DFT results

crystal & symmetry & experiment & method & remark & net magnetization [μB/atom] \\
\hline
K$_3$Tl(TeO$_3$)$_2$ & No. 147 & - & r²SCAN+rVV10 & - & 0.00 \\
VNi$_{12}$Ge$_3$ & No. 123 & - & r²SCAN+rVV10 & - & 0.00 \\
DyCr$_4$Al$_8$ & No. 139 & - & r2SCAN meta-GGA & 4f moments left out & 0.00 \\
Nd$_2$MnGaO$_6$ & No. 14 & Nd2MnGaO6 (alloy, Pnma): saturation moment per atom = 0.608 μB (5 K, magnetometry in a 5 T field) & HSE06 hybrid DFT & 4f moments left out; the magnetic order is undecided & 0.40 \\